When CsPbBr3 (Pm-3m) is measured, a = 5.874 Å (perovskite, high-temperature form). When CsPbBr3 (orthorhombic, Pnma) is measured, the density is 4.86 g/cm³. Calculations on cubic caesium lead bromide with DFT-PBEsol yield a lattice constant a of 5.879 Å, a density of 4.739 g/cm³, a mean distance to the nearest neighbour of 3.183 Å, a shortest distance from Pb to its first shell of neighbours of 2.939 Å and a longest distance from Pb to its first shell of neighbours of 2.939 Å.
In the lab, LiAuSn (P63/mmc) shows a = 4.671, c = 6.037 Å (diffraction). Calculations on LiAuSn [P63/mmc] with DFT-PBE yield a lattice constant a of 4.743 Å, a lattice constant c of 6.143 Å, a density of 8.952 g/cm³ and a mean distance to the nearest neighbour of 2.850 Å.
With DFT-PBE, we obtain for Ni2AuAg [C2/m] (in the ferromagnetic phase) a lattice constant a of 8.842 Å, a lattice constant b of 2.773 Å, a lattice constant c of 4.815 Å, a density of 12.07 g/cm³, a mean distance to the nearest neighbour of 2.688 Å and a β of the conventional cell of 100.3 °.
With DFT-PBE, we obtain for Sn2SiGe7C10 [C2] a lattice constant a of 4.679 Å, a lattice constant b of 23.52 Å, a lattice constant c of 4.679 Å, a density of 5.766 g/cm³, a mean distance to the nearest neighbour of 2.001 Å and a β of the conventional cell of 90.00 °.